We ran HSE06@PBE on the (1 0 0) KO$_3$Cl surface (Pnma) (13.8 Å thick film) and found that its theoretical smallest direct gap is 7.019 eV. As measured, bulk KO3Cl (P21/m) has a band gap of 8.0 eV (reflection and photoemission yield spectra).
When Ge$_3$Si (P3m1) is calculated with GGA-PBEsol, the theoretical band gap is 0.00 eV.
We ran GGA-PBEsol on a (110)-oriented film of NiPtGeSi (thickness ≈ 7 Å, indexed as {110} in the underlying tetragonal cell, Ti substituted for the outermost Ge) and found that its theoretical band gap is 0.00 eV.
When the (0 0 1) rutile GeO$_2$ surface (P4$_2$/mnm) (5.8 Å thick film) is calculated with SevenNet-0+D3(BJ) (machine-learned potential), the surface energy is 1.27 J/m².
We ran GGA-PBEsol on the (001) surface of rock-salt VC (Fm-3m) (12.3 Å film) and found that its work function is 4.32 eV. As measured, VC (Fm-3m) has a work function of 3.85 eV (298 K).
When the v$_\text{Ga}$ (q = 0) defect (site 2 of 2) in Al$_3$Ga$_2$InN$_6$ (Cm) (supercell of 36 atoms) is calculated with GGA-PBE, the mean outward shift of the defect site's first shell of neighbours is 0.225 Å and the largest shift of a host atom is 0.254 Å.
We ran MACE-MPA-0 (machine-learned potential) on TiHfSr$_2$O$_6$ (I4/m) and found that its lowest optical phonon at the zone centre (negative if imaginary) is -39.76 cm⁻¹.
We ran GGA-PBE on the Li$_\text{Ni}$ defect (site 3 of 3) in Ni$_3$TeO$_6$ (R3) (1 out of 12) and found that its net spin moment of the cell is 7 μB and its largest spin moment on one atom is 1.523 μB.
We ran GGA-PBEsol on a 2D sheet of S4VW and found that its lattice constant a is 3.143 Å, its lattice constant b is 5.456 Å, its mean distance to the nearest neighbour is 2.348 Å, its height between the outermost atoms is 3.043 Å and its mean distance from S to its 3 nearest neighbours is 2.363 Å.
We ran GGA-PBEsol on the (1 1 0) fluorite-type CoSi$_2$ surface (Fm$\bar{3}$m) (3.8 Å thick film) and found that its work function is 4.85 eV. Experiment gives CoSi2 (Fm-3m) a work function of 4.4 eV (approximate mid-value of reported values).
When the (0 1 0) TiSi surface (Cmmm) (8.3 Å thick film) is calculated with WC, the work function is 3.60 eV.
When In$_2$SeS (Pm) is calculated with r2SCAN+D3(BJ), the volume is 28.0 Å³ per atom.